Simulation summary

PET-MAD-S 1.6 (machine-learned potential) predicts that In4GaAs5 (I-4) (on the lattice of In4GaP5) (remark: without LO-TO splitting) has a highest zone-center phonon of 279 cm⁻¹. In the lab, unstrained In0.8Ga0.2As (alloy, F-43m) shows a highest zone-centre phonon of 250 cm⁻¹ (far-infrared reflectivity).
DFT (PBEsol) predicts that tetragonal Rb2MoH4Br2 (I4/mmm, no. 139) (remark: without LO-TO splitting) has a highest zone-center phonon of 1613 cm⁻¹.
SevenNet-l3i5 (machine-learned potential) predicts that monoclinic barium bismuth oxide (C2/m, no. 12) ((001) plane strained biaxially by -1%) (remark: without LO-TO splitting) has a highest zone-center phonon of 471 cm⁻¹. Measurements on unstrained BaBiO3 (monoclinic distorted perovskite, C2/m) find a highest zone-centre phonon of 570 cm⁻¹ (Raman scattering).
DFT (PBEsol) predicts that hexagonal CsY2TlSe4 (P-6m2, no. 187) (+1% uniaxial deformation along [0001], cell otherwise fixed) (remark: without LO-TO splitting) has a highest zone-center phonon of 224 cm⁻¹.
r2SCAN meta-GGA gives rhombohedral MgCd2Zn2Se5 (R3m, no. 160) (remark: without LO-TO splitting) a highest zone-center phonon of 315 cm⁻¹.
DFT (PBEsol) gives MgZn4O5 (I-4) (remark: without LO-TO splitting) a highest zone-center phonon of 539 cm⁻¹.
DFT (PBEsol) predicts that monoclinic Be2HgZnTe4 (Cm, no. 8) (remark: without LO-TO splitting) has a highest zone-center phonon of 460 cm⁻¹.
MEAM (force field) predicts that alpha-Ti (P63/mmc) (+1.5% shear strain between [11-20] and [1-100]) (remark: without LO-TO splitting) has a highest zone-center phonon of 257 cm⁻¹.
PBEsol+U gives rhombohedral CaNiF6 (R-3, no. 148) (remark: without LO-TO splitting) a highest zone-center phonon of 625 cm⁻¹.
r2SCAN meta-GGA gives tetragonal Na3CdH5 (I4/mcm, no. 140) (remark: without LO-TO splitting) a highest zone-center phonon of 1588 cm⁻¹.
r2SCAN meta-GGA gives monoclinic Al6P3SbAs2 (Cm, no. 8) (remark: without LO-TO splitting) a highest zone-center phonon of 436 cm⁻¹.
MACE-MPA-0 (machine-learned potential) gives monoclinic In3AlP3As (Cm, no. 8) (remark: without LO-TO splitting) a highest zone-center phonon of 389 cm⁻¹.
optB86b-vdW predicts that hydrogen bromide phase III (remark: without LO-TO splitting) has a highest zone-center phonon of 2170 cm⁻¹.
r2SCAN meta-GGA predicts that Mn2Nb5 (R-3m) (remark: without LO-TO splitting) has a highest zone-center phonon of 265 cm⁻¹.
HSE06 hybrid DFT predicts that tetragonal ZrCuGa2 (P4/nmm, no. 129) (remark: without LO-TO splitting) has a highest zone-center phonon of 251 cm⁻¹.
r2SCAN meta-GGA gives monoclinic BaMgB2O5 (C2, no. 5) ((100) plane strained biaxially by +1%) (remark: without LO-TO splitting) a highest zone-center phonon of 1371 cm⁻¹.
DFT (PBEsol) predicts that RbMgInBr6 (P312) (on the lattice of RbCdInBr6) (remark: without LO-TO splitting) has a highest zone-center phonon of 244 cm⁻¹.
PET-OMAD-S+D3(BJ) (machine-learned potential) predicts that cubic Sr3AsBr3 (Pm-3m, no. 221) (remark: without LO-TO splitting) has a highest zone-center phonon of 163 cm⁻¹.
r2SCAN meta-GGA gives orthorhombic barium trisulfide (Aea2, no. 41) (remark: without LO-TO splitting) a highest zone-center phonon of 479 cm⁻¹.
HSE06 hybrid DFT predicts that tetragonal In3Ge (I4/mmm, no. 139) (remark: doubtful: it relaxed to a cell whose proportions differ from the given one's by over 8%; without LO-TO splitting) has a highest zone-center phonon of 120 cm⁻¹.
HSE06 hybrid DFT gives Rh3CuIn4 (P4/mmm) (remark: without LO-TO splitting) a highest zone-center phonon of 189 cm⁻¹.
r2SCAN meta-GGA gives BeTe (F-43m) (+1% uniaxial strain along [001]) (remark: without LO-TO splitting) a highest zone-center phonon of 453 cm⁻¹. In experiments on BeTe (F-43m), the highest zone-centre phonon is 461 cm⁻¹ (film, Raman scattering).
GAM gives cubic PtSi2 (Fm-3m, no. 225) (remark: without LO-TO splitting) a highest zone-center phonon of 316 cm⁻¹.
DFT (PBEsol) predicts that tetragonal SrMgZnGa2 (I-4m2, no. 119) ((110) plane strained biaxially by +1.5%) (remark: without LO-TO splitting) has a highest zone-center phonon of 242 cm⁻¹.